DFT results

When MnMoO4 (C2/m) is measured, the highest zone-centre phonon is 944 cm⁻¹ (powder, Raman spectroscopy). Calculations on manganese molybdate in Cmcm with harmonic phonons (r2SCAN+U, with PBEsol+U's Born charges) yield a lowest optical phonon at Γ (negative if imaginary) by r2SCAN+U of 99 cm⁻¹, a highest phonon at Γ without the LO shift by r2SCAN+U of 928 cm⁻¹, a lowest phonon among the waves that double the cell (negative if imaginary) by r2SCAN+U of 64 cm⁻¹, a most imaginary phonon (negative, or 0 if there is none) by r2SCAN+U of 0 cm⁻¹, a top of the phonon spectrum by r2SCAN+U of 959 cm⁻¹ and a mean phonon frequency by r2SCAN+U of 367 cm⁻¹.

Calculations on BiMgTaO6 in P42nm with HSE06 yield a calculated least direct gap of 2.69 eV.

With r2SCAN, we obtain for Hf5Si3N in P6_3/mcm a volume of 16 Å³ per atom.

With r2SCAN+U+rVV10, we obtain for the (100) copper orthoborate surface in P-1 an ionization energy of 6.2 eV.